compound & space group & case & theory & remark & magnetization M [μ_B/atom] & experimental value \\
\hline
GeMn$_2$Se$_4$ & Cmmm & using the Mn$_2$SnSe$_4$ cell parameters & AM05 & - & 0.00 & - \\
NdRuSi3 & I4mm & - & PBEsol & - & 0.64 & - \\
MoN2F4 & P-1 & at 4 GPa & rVV10 & - & 0.29 & - \\
DyTi2Co2 & Fmmm & - & PBEsol & - & 0.97 & - \\
AgNNi$_3$ & Pm$\bar{3}$m & (001) biaxial strain, ε$_∥$ = +3%, ε$_⊥$ = 0 & TM & - & 0.19 & - \\
cubic BaFeO$_3$ & - & at p = 6 GPa & PBEsol & - & 0.69 & BaFeO3 (cubic perovskite, Pm-3m) at ambient pressure: saturation moment per atom = 0.7 μB (powder, in a saturating field, magnetisation) \\
Se$_2$SmTl & R$\bar{3}$m & - & LDA (VWN) & - & 1.27 & - \\
MnPd$_5$ & P$\bar{6}$2m & under +2.25% shear between [1$\bar{1}$00] and [11$\bar{2}$0] & HISS & not the ground state & 0.97 & - \\
L12 FePd3 & Pm-3m & +4.5% biaxial strain in the (110) plane & HSE06 & - & 1.14 & unstrained FePd3 (Pm-3m): saturation moment per atom = 1.1 μB (magnetic induction) \\
CrCu$_2$O$_4$Sc & P2/m & using the Cu$_2$CrGaO$_4$ cell parameters & r²SCAN & - & 0.00 & - \\
F$_6$FeV & R$\bar{3}$ & biaxial ε$_∥$ = +2%, (0001) plane & rev-vdW-DF2+U & - & 0.38 & - \\
antiperovskite Co$_3$InN & - & using the Co$_3$PdN cell parameters & BEEF-vdW & - & 0.56 & - \\
CoCsS$_2$ & Immm & -1.2% [001] uniaxial strain & PBEsol & - & 0.14 & - \\
EuHO & R$\bar{3}$m & biaxial ε$_∥$ = -4.5%, (0001) plane & r²SCAN & - & 2.00 & - \\
tetragonal diiron boride & - & at p = 8 GPa & PBEsol & - & 0.99 & Fe2B (I4/mcm) at ambient pressure: saturation moment per atom = 1.27 μB (extrapolated to 0 K) \\
AgAuTi & I4mm & - & BEEF-vdW & - & 0.19 & - \\
Fe$_3$RuSc$_4$ & Im$\bar{3}$m & - & PBEsol & - & 0.33 & - \\
AlCoMn$_2$ & F$\bar{4}$3m & under +4.5% shear between [110] and [001] & WC & doubtful: the run may have ended in a false, metastable or unconverged electronic or spin state & 1.84 & unstrained AlCoMn2 (inverse Heusler, F-43m): saturation moment per atom = 0.5 μB \\
CaF$_6$VZn & P312 & biaxial ε$_∥$ = +3.6%, (0001) plane & PBEsol+SOC & - & 0.33 & - \\
FeCoSn4 & I422 & - & HSE06 & - & 0.69 & - \\
Fe$_2$NiPt$_5$ & I4/mmm & - & PBEsol & - & 1.11 & - \\
F$_6$NiPt & R$\bar{3}$ & biaxial ε$_∥$ = +1.5%, (10$\bar{1}$0) plane & PBEsol & - & 0.25 & unstrained F6NiPt (LiSbF6 type, R-3): saturation moment per atom = 0.136 μB (4.2 K, magnetization vs 1/H) \\
FeNiZr$_4$ & P4/mmm & - & r²SCAN & - & 0.22 & - \\
AlFeMn$_2$ & F$\bar{4}$3m & - & LDA & doubtful & 0.25 & - \\
AuCuDy$_2$ & Fm$\bar{3}$m & under +3% shear between [110] and [001] & optPBE-vdW & - & 2.32 & - \\
ZrMn2Co2Cu & Imm2 & - & PBEsol & not the ground state & 0.57 & - \\
Pt$_2$S$_5$SeV & P3m1 & - & rVV10 & - & 0.12 & - \\
Co2Pt3Cu & P4/mmm & - & PBEsol & - & 0.79 & - \\
Fe$_2$O$_5$Sr$_3$ & Immm & at p = 2 GPa & HSE06 & - & 0.80 & - \\
CdHgNiRh & F$\bar{4}$3m & using the CdRhNiIn cell parameters & r²SCAN & - & 0.00 & - \\
CoPt$_8$ & I4/mmm & - & r2SCAN+rVV10 & - & 0.45 & - \\
Ge$_2$MnNiY & F222 & - & LDA & - & 0.23 & - \\